DFT results

Formula	Space group	System	experimental value	Functional	Remark	Highest-frequency Γ mode without LO–TO splitting [cm⁻¹]
LiVCoAl	F-43m	+2.4% biaxial strain in the (001) plane, other dimensions held	-	r²SCAN	without LO-TO splitting	511
Co2PdPt	P4/mmm, no. 123	-	-	SevenNet-0 (machine-learned potential)	without LO-TO splitting	179
AcHgO6I	P312	-	-	r2SCAN+D3(BJ)	without LO-TO splitting	714
AuCa2P2Pt	P-6m2, no. 187	(001)-plane biaxial strain: +3%	-	GGA-PBEsol	without LO-TO splitting	309
AlI4Y	C2/m, no. 12	in the YGaI4 lattice	-	r2SCAN+rVV10	without LO-TO splitting	198
bismuth selenobromide	P63mc, no. 186	(0001)-plane biaxial strain: +2.25%	BiSeBr (Pnma): highest zone-centre phonon 180 cm⁻¹ (film, Raman)	rVV10	without LO-TO splitting	170
ordered Sr5Mg0.5Cd0.5	I4/mmm, no. 139	-	-	GGA-PBEsol	without LO-TO splitting	164
AlFe2Si	P4/mmm, no. 123	(100)-plane biaxial strain: -3.6%	-	GGA-PBEsol	without LO-TO splitting	450
AgCu2FrSe2	C2/m, no. 12	(010)-plane biaxial strain: -2%	-	r²SCAN	without LO-TO splitting	326
H6K2Sn	Fm-3m, no. 225	-	-	HSE	without LO-TO splitting	1604
GaGeP	P3m1, no. 156	-	-	DFT-LDA	without LO-TO splitting	379
In4Sc3Ti	I4/mmm, no. 139	-	-	GGA-PBEsol	without LO-TO splitting	255